MoO12W3 (P4)
functional: PBEsol
volume: 13.5 Å³ per atom

InGaSb2 (P3m1)
functional: WC
volume: 32.1 Å³ per atom

body-centered tetragonal OZn
functional: LDA
volume: 12.0 Å³ per atom
expt.: OZn (P63mc): volume 11.80 Å³/atom (diffraction)

Cr (Im-3m)
functional: rev-vdW-DF2
remark: doubtful
volume: 11.2 Å³ per atom
expt.: volume 11.99 Å³/atom (diffraction)

B3Sb4Sc (Imm2), at 3 gigapascals
functional: rVV10
volume: 21.3 Å³ per atom

Na5PF2 (P4/mmm), at 12 GPa
functional: PBE+D3(BJ)
volume: 14.7 Å³ per atom

Al2GaInN4 (P-42m)
functional: WC
volume: 12.0 Å³ per atom

HfO4Zr (I41/a)
functional: SevenNet-0+D3(BJ) (machine-learned potential)
volume: 11.3 Å³ per atom

anti-CdCl2-type Cs2O (R-3m), (0001) plane strained biaxially by +1.2%
functional: r2SCAN
volume: 34.5 Å³ per atom
expt.: unstrained Cs2O (R-3m): volume 33.10 Å³/atom (diffraction)

Br2CsFPb (P4/mmm)
functional: SevenNet-l3i5 (machine-learned potential)
volume: 36.0 Å³ per atom

Si4C (Cm), +0.5% biaxial strain in the (0001) plane
functional: r2SCAN
volume: 16.1 Å³ per atom

GeN4Sn2 (P21/m), [001] axis strained uniaxially by -1.5%
functional: r2SCAN
volume: 15.1 Å³ per atom